First-principles data

Crystal & Symmetry & Method & Calculated energy gap [eV] & measured \\
\hline
MgZn$_{2}$O$_{3}$ & Cmc2$_{1}$ & HSE & 3.41 & MgZn2O3 (alloy, P63mc): band gap 3.99 eV (film, optical transmission) \\